{"formula": "rhombohedral Ni4GeSi3", "sg": "R3", "case": "biaxial ε_∥ = +2.4%, (0001) plane", "xc": "rVV10", "D(E) averaged from about 0.2 eV below to about 0.2 eV above E_F [states/eV per atom]": 0.366}
{"formula": "tetragonal W3MoO12", "sg": "I4mm", "case": "uniaxial strain ε = +0.8% along [001]", "xc": "r²SCAN", "m_e* [m₀]": 0.27}
{"formula": "orthorhombic ZrPtSi", "sg": "Pnma", "case": "biaxial ε_∥ = +2.25%, (001) plane", "xc": "PET-OMAD-S (machine-learned potential)", "volume [Å³ per atom]": 16.5, "measured": "unstrained ZrPtSi (Pnma): volume 16.17 Å³/atom (295 K, diffraction)"}
{"formula": "rhombohedral TlYS2", "sg": "R-3m", "xc": "r²SCAN", "remark": "without LO-TO splitting", "highest phonon wavenumber at q = 0 (without LO–TO splitting) [cm-1]": 271}